DFT results

[r2SCAN+rVV10] NaInSi2O6 in C2/c: D_calc = 4.18 g cm⁻³, signed distance to the hull of all other phases (positive above) = -35 meV atom⁻¹, atomisation energy per atom = 5.74 eV per atom; vs experiment: density 4.13 g/cm³ (pyroxene, calculated from X-ray cell)
[HSE06+D3] LaOI in P4/nmm, tetragonal: volume = 24.7 A^3/atom; vs experiment: volume 26.12 Å³/atom (diffraction)
[r²SCAN] ThNiAl in P-62m, hexagonal: calculated energy band gap = 0.00 eV
[VASP (PBE)] Ga in Ag at 380 °C and −0.8 GPa (remark: positive pressure is hydrostatic tension): vacancy-impurity binding energy EB = 0.0777 eV, solute-induced relaxation volume = -2.29 Å3, activation energy Ea of the impurity diffusion coefficient = 1.36 eV, solute diffusion coefficient as log₁₀ D (D in cm²/s) = -12.58
[r²SCAN] HfPd2Pt in P4/mmm: net magnetization = 0.00 μB/atom
[PBE] fcc Sc: D_calc = 3.03 g cm⁻³, atomisation energy per atom = 4.07 eV per atom, DOS(EF) = 2.02 per eV per atom; vs experiment: Sc (P63/mmc): cohesive energy 90.3 kcal/mol (298 K); Sc (hcp, P63/mmc): density 2.98 g/cm³ (293 K)
[PBE] Rb4LiSiO4 in I-4: net magnetization = 0.00 μB/atom
[PBE] Li2SrGe(0 1 0) in Pmmn, orthorhombic: surface energy σ = 0.62 J/m^2
[r2SCAN+rVV10] Mg4Te3Se in P-4m2: heat of formation = -1.12 eV per atom
[r²SCAN] Bi2AcO4I in P4/mmm, tetragonal (remark: no self-trapped carrier was found): electron self-trapping energy = 0.00 eV
[r²SCAN] Ti2Sn in P63/mmc, hexagonal: D_calc = 6.52 g cm⁻³, signed distance to the hull of all other phases (positive above) = 14 meV atom⁻¹, atomisation energy per atom = 4.58 eV per atom, DOS(EF) = 0.26 per eV per atom
[our DFT code (PBEsol)] N-related defect in silicon (1 N plus 2 Si added, geometry 390437): energy relative to the initial configuration = 0.51 eV
[HSE06 trap levels in a Markov noise model with charge-sheet steps] three-coordinate F in the HfO2 layer of a HfO2 (3.2 nm)/SiO2 (1.3 nm) gate stack with an interface dipole of +0.2 V: random telegraph noise as log₁₀(RTN/µV) = 2.28
[DD-r2SCANH with spin-orbit coupling] Li2ZnSiO4 in Pc: excess of the smallest direct bandgap over the fundamental bandgap at the DD-r2SCANH level = 0.15 eV
[HSE06+D3] BeSiAsI in P-3m1, trigonal: volume = 22.9 A^3/atom
[HSE (32% exact exchange) defect energies with charge neutrality] Si-doped AlGaN (89.5% Al, [Si] = 10^17.5 cm⁻³) grown at 1300 °C with Δμ(N) = −1 eV: common logarithm of the number of conduction electrons per cubic centimetre = 17.02, log10 of the fixed negative charge density in cm⁻³ = 17.03, donor supersaturation = -0.102 eV